Computed values

[HSE06] In3Ga3N2As4 [Cm], neutral vacant arsenic site (VAs) (site 3 of 3), cell size N_atoms = 36: calculated max. energy gap near E_F = 0.436 eV, calculated energy gap between occupied and unoccupied states = 0.000 eV
[HSE06] Mg2GeO4 [Fd-3m], H substituting for O, 1 in 32: calculated max. energy gap near E_F = 2.796 eV, calculated energy gap between occupied and unoccupied states = 1.858 eV, net spin magnetisation per cell = 1 μB, maximum local spin moment = 0.166 μB [observed: Mg2GeO4 (spinel, Fd-3m): optical gap = 5.1 eV (film, spectroscopic ellipsometry)]
[r2SCAN] Sr3Sc2Cu2O5Se2 [I4/mmm]: calculated max. energy gap near E_F = 2.013 eV, calculated energy gap between occupied and unoccupied states = 2.013 eV [observed: band gap = 2.9 eV]
[DD-r²SCANH] In2Ga5P2As5 [Imm2], neutral phosphorus-on-arsenic antisite (PAs) (site 4 of 5), cell size N_atoms = 28: calculated max. energy gap near E_F = 1.259 eV, calculated energy gap between occupied and unoccupied states = 1.259 eV
[HSE06] CsLiMnTe2 [I-4m2], neutral Li interstitial, 45-atom cell (remark: not the ground state): calculated max. energy gap near E_F = 2.041 eV, calculated energy gap between occupied and unoccupied states = 0.178 eV, net spin magnetisation per cell = 44 μB, maximum local spin moment = 4.613 μB
[RS-DDH] MgTe [R3m], Cl substituting for Te (site 3 of 3), 1 in 12: calculated max. energy gap near E_F = 2.367 eV, calculated energy gap between occupied and unoccupied states = 0.000 eV [observed: undoped MgTe (F-43m): band gap = 3.6 eV]
[HSE06] MgZn3S4 [Cm]: calculated max. energy gap near E_F = 3.585 eV, calculated energy gap between occupied and unoccupied states = 3.585 eV [observed: Zn0.75Mg0.25S (alloy, P63mc): band gap = 3.95 eV (film, 300 K, optical transmission)]
[HSE06] Ca3Co2O6 [R-3c], Ir substituting for Co (site 1 of 2), 1 in 8: calculated max. energy gap near E_F = 1.492 eV, calculated energy gap between occupied and unoccupied states = 1.363 eV, net spin magnetisation per cell = 12 μB, maximum local spin moment = 3.088 μB [observed: Ca3Co2O6 (R-3c): band gap = 1.35 eV (film, UV-visible absorption)]
[evGW0@r²SCAN] orthorhombic perovskite SrHfO3 [Pnma], vanadium substitutional on strontium, 1 out of 8: calculated max. energy gap near E_F = 3.287 eV, calculated energy gap between occupied and unoccupied states = 3.287 eV [observed: SrHfO3 (Pnma): band gap = 6.1 eV (film, spectroscopic ellipsometry)]
[HISS] Hf2Pt2S3Se5 [P3m1]: calculated max. energy gap near E_F = 0.966 eV, calculated energy gap between occupied and unoccupied states = 0.966 eV
[r²SCAN+D3(BJ)] pyrite-type GeN2 [Pa-3], F substituting for N, 1 in 16: calculated max. energy gap near E_F = 2.683 eV, calculated energy gap between occupied and unoccupied states = 2.683 eV
[r²SCAN+D3(BJ)] In3Se2S [P3m1], neutral indium-on-selenium antisite (InSe) (site 4 of 4), cell size N_atoms = 48 (remark: doubtful: the moment doesn't fit the electron count, so bands are partly filled on this k-mesh): calculated max. energy gap near E_F = 0.249 eV, calculated energy gap between occupied and unoccupied states = 0.000 eV
[LDA] InGa5TeSe5, neutral In-on-Ga antisite (site 1 of 5) in a sheet, 36-atom cell: calculated max. energy gap near E_F = 1.354 eV, calculated energy gap between occupied and unoccupied states = 1.354 eV
[vdW-DF3-opt1] alpha-GeTe [R3m], cadmium substitutional on germanium (CdGe), 1 out of 16: calculated max. energy gap near E_F = 0.268 eV, calculated energy gap between occupied and unoccupied states = 0.268 eV [observed: undoped GeTe (R3m): optical gap = 0.8 eV (crystalline, approximate absorption edge, probably Burstein-shifted above the true gap)]
[DD-RSH-CAM] Cs4AgI3 [Cmmm], copper substitutional on silver (CuAg), 1 out of 4: calculated max. energy gap near E_F = 3.619 eV, calculated energy gap between occupied and unoccupied states = 3.619 eV
[HSE06] Cd2Zn2SSe3 [Amm2], neutral vacant cadmium site (VCd), cell size N_atoms = 32 (remark: doubtful: the moment doesn't fit the electron count, so bands are partly filled on this k-mesh): calculated max. energy gap near E_F = 1.464 eV, calculated energy gap between occupied and unoccupied states = 0.000 eV, net spin magnetisation per cell = 1.5 μB, maximum local spin moment = 0.277 μB
[PBE0] MgAl2O4 [Cmcm], cobalt substitutional on magnesium (CoMg), 1 out of 6: calculated max. energy gap near E_F = 5.872 eV, calculated energy gap between occupied and unoccupied states = 5.872 eV, net spin magnetisation per cell = 3 μB, maximum local spin moment = 2.685 μB
[HSE06] MgZn6Te7 [R3m]: calculated max. energy gap near E_F = 2.257 eV, calculated energy gap between occupied and unoccupied states = 2.257 eV
[HSE06] Al2BP2As [I-4m2]: calculated max. energy gap near E_F = 1.471 eV, calculated energy gap between occupied and unoccupied states = 1.471 eV
[HSEsol] Mg2Cd3Te5 [Cm]: calculated max. energy gap near E_F = 2.021 eV, calculated energy gap between occupied and unoccupied states = 2.021 eV [observed: Cd0.6Mg0.4Te (alloy, F-43m): band gap = 2.35 eV (film, 5 K)]
[HSE06] La2TaNbO8 [C2], neutral interstitial argon (Ar_i), cell size N_atoms = 24: calculated max. energy gap near E_F = 4.927 eV, calculated energy gap between occupied and unoccupied states = 4.927 eV
[LDA] HfSSe, neutral vacant sulfur site (VS) in a sheet, cell size N_atoms = 36: calculated max. energy gap near E_F = 0.924 eV, calculated energy gap between occupied and unoccupied states = 0.000 eV
[r2SCAN] monoclinic ZrO2: calculated max. energy gap near E_F = 4.129 eV, calculated energy gap between occupied and unoccupied states = 4.129 eV [observed: band gap = 5.5 eV]
[HSE06] Cd7HgSe7Te [P3m1]: calculated max. energy gap near E_F = 0.592 eV, calculated energy gap between occupied and unoccupied states = 0.592 eV